DFT results

Bi4As4O11S (Pc), start: r²SCAN by G0W0@r2SCAN → minimum over k of Ec(k) − Ev(k) in r2SCAN-based G0W0 3.81 eV, energy difference between the lowest direct and fundamental quasiparticle gaps (G₀W₀, r²SCAN starting point) 0.09 eV
BaCa4Se5 (R-3m), start: r²SCAN by G0W0@r2SCAN → minimum over k of Ec(k) − Ev(k) in r2SCAN-based G0W0 4.30 eV, energy difference between the lowest direct and fundamental quasiparticle gaps (G₀W₀, r²SCAN starting point) 0.78 eV
K2Ge2TaNbO10 (Pna21), start: r²SCAN by G0W0@r2SCAN → minimum over k of Ec(k) − Ev(k) in r2SCAN-based G0W0 5.97 eV, energy difference between the lowest direct and fundamental quasiparticle gaps (G₀W₀, r²SCAN starting point) 0.04 eV
GaAlS3 (Cc) by G0W0@r2SCAN → minimum over k of Ec(k) − Ev(k) in r2SCAN-based G0W0 4.01 eV, energy difference between the lowest direct and fundamental quasiparticle gaps (G₀W₀, r²SCAN starting point) 0.02 eV
SnSi (P63mc), start: r²SCAN by G0W0@r2SCAN → minimum over k of Ec(k) − Ev(k) in r2SCAN-based G0W0 0.82 eV, energy difference between the lowest direct and fundamental quasiparticle gaps (G₀W₀, r²SCAN starting point) 0.00 eV
ferroelectric orthorhombic zirconia, start: r²SCAN by G0W0@r2SCAN → minimum over k of Ec(k) − Ev(k) in r2SCAN-based G0W0 5.97 eV, energy difference between the lowest direct and fundamental quasiparticle gaps (G₀W₀, r²SCAN starting point) 0.15 eV [measured: ZrO2 (monoclinic, P21/c): smallest direct gap 5.3 eV (electron energy loss spectroscopy)]